First-principles data

[rev-vdW-DF2] Sn2Pb2SSe3 (#6), 2/2 SL: V/N = 28 Å³/atom
[Stillinger-Weber (force field)] CdHgSSe (#17), 1/1 SL: V/N = 26 Å³/atom
[DFT (PBE)] chalcopyrite AgInTe2: V/N = 36 Å³/atom [observed: volume = 33.02 Å³/atom (diffraction)]
[PET-MAD-S 1.6 (machine-learned potential)] NbWAl10 (P312), 1 + 1 superlattice: V/N = 16 Å³/atom
[DFT (PBEsol)] M'-type YTaO4: V/N = 12 Å³/atom [observed: volume = 12.21 Å³/atom (diffraction)]
[CHGNet 0.3.0 (machine-learned potential)] 4H-Ag (#194): V/N = 18 Å³/atom [observed: volume = 18.04 Å³/atom (diffraction)]
[WC] zinc blende AlP: V/N = 21 Å³/atom
[DFT (PBE)] tetragonal WSi2 (I4/mmm): V/N = 14 Å³/atom [observed: volume = 13.48 Å³/atom (diffraction)]